{"compound": "rock-salt HfN", "space_group": "No. 225", "method": "PBEsol+SOC", "mean atomic volume [A^3/atom]": 11.4, "experiment": "volume = 11.53 Å³/atom (diffraction)"}
{"compound": "Rb3K3OSe2", "space_group": "Fmm2", "method": "r²SCAN", "heat of formation [eV/atom]": -1.18}
{"compound": "hexagonal V₂RhC", "space_group": "No. 194", "method": "MACE-MPA-0 (machine-learned potential)", "single-crystal elastic constant C44 [GPa]": 60.35, "Poisson's ratio from the Hill-averaged bulk and shear moduli": 0.323, "aggregate compressional wave velocity V_P [km s⁻¹]": 6.358, "aggregate shear-wave velocity V_S [km s⁻¹]": 3.252, "Debye temperature Θ_D from the average sound velocity [K]": 475.1}
{"compound": "tetragonal ZrPd₅Ga", "space_group": "No. 123", "method": "SevenNet-0 (machine-learned potential)", "Hill shear modulus [GPa]": 38.57, "polycrystalline Young's modulus (Hill) [GPa]": 106.7, "single-crystal elastic constant C11 [GPa]": 190.6, "single-crystal elastic constant C12 [GPa]": 136.8, "single-crystal elastic constant C13 [GPa]": 131.6, "single-crystal elastic constant C33 [GPa]": 188.9}
{"compound": "rhombohedral Ga₇P₄As₃", "space_group": "No. 160", "system": "lattice fixed to that of Al₇P₄As₃", "method": "GGA-PBEsol", "lowest optical phonon frequency at Γ (imaginary shown as negative) [cm-1]": 38.80}
{"compound": "tetragonal Y₃PtAg₂", "space_group": "No. 123", "method": "WC", "density of states within about 0.4 eV of the Fermi energy [states/eV per atom]": 0.735}
{"compound": "hexagonal TaNiSb", "space_group": "No. 194", "method": "GGA-PBEsol", "calculated band gap E_g [eV]": 0.00}
{"compound": "Rb2CN2", "space_group": "C2/m", "method": "HSE06+BSE", "binding energy E_bind of the lowest momentum-direct exciton [eV]": 0.928, "index of refraction at 589 nm (excitons included)": 1.845}
{"compound": "tetragonal YScIn₂N₄", "space_group": "No. 119", "system": "(001) plane strained biaxially by +4.5%", "method": "r²SCAN", "energy difference ΔE with respect to the unstrained lattice [meV per atom]": 37.42, "average in-plane stress (tensile positive) [GPa]": 9.529}
{"compound": "orthorhombic LaGeN₂F", "space_group": "No. 63", "system": "-0.8% uniaxial strain parallel to [100]", "method": "r²SCAN", "mean atomic volume [A^3/atom]": 15.8}
{"compound": "orthorhombic Na₂Al₂PoTe₃", "space_group": "No. 42", "method": "GGA-PBEsol", "remark": "doubtful", "ε(0)": 16.5}
{"compound": "tetragonal ZrTaRu₂", "space_group": "No. 123", "method": "DFT-LDA", "remark": "doubtful", "Fermi-surface average of v_F [10⁵ m/s]": 3.346}
{"compound": "trigonal CoPdAg₂In", "space_group": "No. 156", "system": "(0001) plane strained biaxially by +1.6%", "method": "r²SCAN", "strain perpendicular to the (0001) plane [%]": -1.387}
{"compound": "B3 MgTe", "system": "(001) plane strained biaxially by +0.8%", "method": "GGA-PBEsol", "directionally averaged long-wavelength refractive index": 2.363, "birefringence Δn (n_e − n_o)": -0.007}
{"compound": "AgTaCl6", "space_group": "R-3", "system": "+0.75% biaxial strain in the (0001) plane", "method": "PET-OMAD-S+D3(BJ) (machine-learned potential)", "lowest optical phonon frequency at Γ (imaginary shown as negative) [cm-1]": 53.47}
{"compound": "cubic RuNi₃Si₈", "space_group": "No. 221", "system": "(001)-plane biaxial strain: +2.4%, cell clamped out of plane", "method": "HSE", "density of states within about 0.4 eV of the Fermi energy [states/eV per atom]": 0.178}